Calculated properties

formula; space group; case; method; remark; result; observed
MoB; I41/amd; +2% biaxial strain in the (100) plane; PET-OMAD-S (machine-learned potential); -; volume 10.4 Å³ per atom; unstrained MoB (I41/amd): volume = 10.23 Å³/atom (diffraction)
Ge2PBr; -; nanosheet, uniaxially strained by -2.4% along a shortest lattice vector; HSE06@PBE; -; electron affinity 4.13 eV; -
In4TeSe2S; P3m1; -; PBEsol+D3(BJ); doubtful: it includes the strain energy of another functional's geometry; energy of formation -0.38 eV per atom; -
monoclinic KO3Cl; #11; -; TPSS; doubtful: it includes the strain energy of another functional's geometry; energy of formation -0.67 eV per atom; formation enthalpy = -397.7 kJ/mol (298.15 K, National Bureau of Standards evaluation of thermochemical measurements)
orthorhombic GaAlAsP; #24; -; r²SCAN; -; energy of formation -0.58 eV per atom; -
hexagonal SnMoS2Se2; #187; -; rev-vdW-DF2; -; theoretical band gap 0.00 eV; -
trigonal Mg5ZnO6; #157; -; GGA-PBEsol; -; static permittivity 6.4; -
monoclinic MgCd6O7; #12; -; GGA-PBEsol; -; volume 12.5 Å³ per atom; -
hcp Ta; -; -; GGA-PBEsol; -; volume 18.1 Å³ per atom; Ta (P-421m): volume = 18.41 Å³/atom (diffraction)
tetragonal FePt2Ni5; #123; -; EAM (force field); -; volume 11.5 Å³ per atom; -
NiAs-type MoN; #194; [11-20], [0001] shear strain component = +2.25%; PET-OMat-S (machine-learned potential); -; "energy relative to the unstrained cell 4.559 meV/atom; shear stress 6.293 GPa"; -
orthorhombic Au2MnO3; #59; -; r²SCAN; -; largest spin moment on one atom 4.510 μB; -